Simulation summary

Q: What does LDA+U give for sulvanite-type Cu₃TaSe₄?
A: The mean electron effective mass is 0.98 electron masses.

Task: estimate the PET-MAD-S 1.6 (machine-learned potential) result for WReO₆ (P4/mmm) (+3% biaxial strain in the (110) plane).
Answer: energy relative to the unstrained cell 30.48 meV/atom and mean in-plane stress, positive in tension 11.79 GPa

Q: What does DFT (PBEsol) give for Sr₂ZrSnO₆ (Amm2)?
A: The mean electron effective mass is 0.32 electron masses.

Q: What does WC give for Sr2HfMnO6 (P4/mmm) (remark: not the ground state)?
A: The largest spin moment on one atom is 2.627 μB.

Task: estimate the rev-vdW-DF2 result for WMo₃Te₈ (P6̄m2) (+1.2% biaxial strain in the (0001) plane).
Answer: lattice constant a 3.577 Å, lattice constant c 27.98 Å, density 7.996 g/cm³, mean distance to the nearest neighbour 2.741 Å, shortest distance from W to its first shell of neighbours 2.744 Å and longest distance from W to its first shell of neighbours 2.744 Å

Task: estimate the DFT (PBEsol) result for InAlN₂ (Cm) (+0.8% biaxial strain in the (001) plane).
Answer: volume 12.9 Å³ per atom

Task: estimate the DFT (PBEsol) result for SnSiGe₂ (I4̄2d) (-1% biaxial strain in the (001) plane).
Answer: energy relative to the unstrained cell 1.908 meV/atom and mean in-plane stress, positive in tension -1.191 GPa

In the lab, CaCO3 (R-3c) shows a density of 2.71 g/cm³ (calcite, at STP) and a = 4.991, c = 16.972 Å (diffraction).
Task: estimate the r2SCAN meta-GGA result for calcite (CaCO₃).
Answer: density 2.693 g/cm³, mean distance to the nearest neighbour 1.506 Å, lattice constant a 5.021 Å, lattice constant c 16.96 Å and shortest distance from Ca to another atom 2.363 Å

Task: estimate the PET-MAD-S 1.6 (machine-learned potential) result for HfWGeSiO₈ (P1̄).
Answer: bulk modulus 263 GPa

Task: estimate the PBE+U result for GdRu4B4 (P42/n).
Answer: net magnetic moment 0.77 μB per atom

Q: What does MACE-MPA-0 (machine-learned potential) give for GeBi₂S₂Te₂ (I4̄m2) (at 4 GPa)?
A: The volume is 28.1 Å³ per atom.

Q: What does MACE-MPA-0+D3(BJ) (machine-learned potential) give for Cu₂InGaO₄ (P3̄m1)?
A: The bulk modulus is 132 GPa.

Task: estimate the DFT (PBEsol) result for GeSi₂ (Imm2).
Answer: lattice constant a 3.907 Å, lattice constant b 11.70 Å, lattice constant c 5.511 Å, density 3.397 g/cm³, mean distance to the nearest neighbour 2.371 Å and shortest distance from Si to its first shell of neighbours 2.353 Å

Q: What does r2SCAN meta-GGA give for CoRuCu4 (P4/mmm) (remark: doubtful: it includes the strain energy of another functional's geometry)?
A: The formation energy is 0.72 eV per atom.

Experiment gives Zn0.8Mg0.2O (alloy, wurtzite, P63mc) an optical gap of 3.75 eV (film, 300 K, nominal composition, Mg fraction 0.1725 by EDX, Tauc plot of absorption).
Q: What does DFT (PBE) give for MgZn₄O₅ (R3m) (-2.25% biaxial strain in the (0001) plane)?
A: The calculated band gap is 0.96 eV.

Task: estimate the optB88-vdW result for Mo₃ReS₈ (Pmm2) (+1% biaxial strain in the (010) plane).
Answer: calculated band gap 0.00 eV